Calculated properties

At the PET-MAD-S 1.6 (machine-learned potential) level, alpha-germanium(IV) nitride (under 16 GPa pressure) (remark: without LO-TO splitting) shows an ω$_{max}$(Γ) of 975 1/cm. Experiment gives Ge3N4 (Fd-3m) at ambient pressure a highest zone-centre phonon of 854 cm⁻¹ (polycrystal, Raman). According to DFT (PBEsol), AsNbO$_{4}$ (space group No. 65) has a CBM effective mass of 0.23 m_0. According to vdW-DF-cx, HT-lithium cobaltate has a cell volume per atom of 8 A^3/atom. Measurements on it find a volume of 8.06 Å³/atom (diffraction). At the DFT (PBEsol) level, a 2D form of nickel(II) selenide (NiSe) (strained +2% along both in-plane axes) shows a minimum optical phonon frequency ω$_{min}$ at the Γ point (imaginary modes negative) of 60.97 1/cm. According to DFT (PBE), silver(I) carbonate (Ag$_{2}$CO$_{3}$) (space group No. 12) (at the lattice parameters of Na$_{2}$CO$_{3}$) has a calculated direct band gap of 0.871 eV. According to DFT (r2SCAN), BaCdFe$_{4}$O$_{8}$ (space group No. 44) has a magnetic moment of 0.0 Bohr magnetons per atom. According to revPBE, Sr$_{3}$HfSnO$_{7}$ (space group No. 107) ((001)-plane biaxial strain: +1.5%) has a CBM effective mass of 0.48 m_0. According to HSE06@PBE, CdHgPCl (space group No. 25) (ε$_{biax}$ = +2.4% in the (010) plane, all other strains zero) has a calculated energy gap of 1.7 eV. According to DFT (LDA), cupric chloride (CuCl$_{2}$) (space group No. 164) has a cell volume per atom of 18 A^3/atom. When CuCl2 (C2/m) is measured, the volume is 21.92 Å³/atom (diffraction). According to PET-OMat-S (machine-learned potential), dilithium metasilicate (Li$_{2}$SiO$_{3}$) (space group No. 36) ((100)-plane biaxial strain: -0.8%) has an E$_{strain}$ of 0.610 meV atom⁻¹ and an average in-plane stress (tensile positive) of -1.246 GPa. At the PBE+D3(BJ) level, In6 S1 Se4 Te1 (space group Cm, monoclinic) (-2.4% (001) biaxial strain) shows an a-axis length of 11.59 Å, a b-axis length of 4.054 Å, a unit-cell parameter c of 14.41 Å, a density ρ of 6.091 g/cc, an average nearest-neighbour interatomic distance of 2.672 Å and a shortest S–neighbor distance in the first coordination shell of 2.576 Å. At the DFT (PBE) level, Mn6InSb (space group P-6m2) (spins ferromagnetic) shows a density of states N(E) averaged over approximately E$_{F}$ ± 0.2 eV of 0.898 states/eV per atom, a spin polarisation in the vicinity of the Fermi level of -1.37 % and a largest local spin magnetic moment μ$_{spin}$ of 1.768 Bohr magnetons. According to DFT (r2SCAN), ilmenite-type MnNiO3 (space group R-3) (remark: not the ground state) has a CBM effective mass of 1.74 m_0. According to DFT (PBEsol), SiGe (space group No. 166) ((0001)-plane biaxial strain: -1%) has a minimum optical phonon frequency ω$_{min}$ at the Γ point (imaginary modes negative) of 72.67 1/cm. At the DFT (PBE) level, HfZr2SnO8 (space group C222) shows a calculated direct band gap of 3.779 eV. According to hybrid DFT (HSE06), mercuric sulfide (HgS) (space group No. 154) (at the lattice parameters of HgSe) has a calculated direct band gap of 2.975 eV. In the lab, unstrained HgS (hexagonal, P3121) shows a band gap of 2.0 eV (300 K).